monoclinic Ga₄Al₂O₉ [No. 12] by HSE06 hybrid DFT => highest Γ-point phonon frequency without LO–TO splitting (HSE06) 793 1/cm, band strength A of the most intense infrared absorption with the HSE06 hybrid functional 2195 km/mol per formula unit, HSE06 total integrated infrared absorption intensity per unit volume 68.86 km/mol per Å³, HSE06 intensity of the strongest IR band as a share of the total IR intensity 21 %, strongest IR-active phonon frequency from the HSE06 hybrid functional 583 1/cm
orthorhombic MgSb₂Se₄ [No. 36] by r²SCAN+rVV10 => formation energy per atom -0.63 eV atom⁻¹
δ-AuSn [P63/mmc] by r2SCAN meta-GGA => atomic volume 23.0 Å3/atom; vs measured: volume = 22.35 Å³/atom (diffraction)
orthorhombic BaAg₂Zn₃ [No. 63] by r2SCAN meta-GGA => ρ 7.08 g/cc, energy relative to competing phases 34 meV per atom, cohesive energy 2.23 eV atom⁻¹, total density of states (TDOS) at E_F 0.46 per eV per atom
monoclinic InGa₂AlO₆ [No. 15] by r2SCAN meta-GGA => magnetization M 0.00 Bohr magnetons per atom
NaAl5Ti2O12 [Pbam] by HSE06 hybrid DFT => calculated electronic band gap 4.61 eV
orthorhombic V₆Si₅ [No. 72] by r2SCAN meta-GGA => rigidity modulus 131 GPa, Young's modulus 316 GPa
Cd3BeTe4 [P-43m] by r2SCAN meta-GGA => atomic volume 31.7 Å3/atom
tetragonal La₃Cu₄As₄O₂ [No. 139] by r2SCAN meta-GGA => atomic volume 18.1 Å3/atom
cubic Y₂Mn₂O₇ [No. 227], gap: G0W0, wavelength: 193, period: 100, width: 30, height: 150 by Meep, on r²SCAN with the gap of VASP's G₀W₀@r²SCAN => wire-grid polarisation extinction ratio for 193 nm light 23.5 dB, optical transmission through the wire-grid polarizer (WGP) at 193 nm 28 %
inverse Heusler Co₂FeAl by r2SCAN meta-GGA => magnetization M 1.45 Bohr magnetons per atom; vs measured: Co2FeAl (L2_1, Fm-3m): saturation moment per atom = 1.23 μB
Na2ZrSe3 [C2/m], gap: HSE06, wavelength: 589, thickness: 500 by r²SCAN with independent particles and HSE06's gap, where absorption reaches 1 per μm (remark: by direct transitions alone, 0.42 eV above the indirect gap) => photon energy at which the absorption coefficient reaches 1 μm⁻¹ 2.55 eV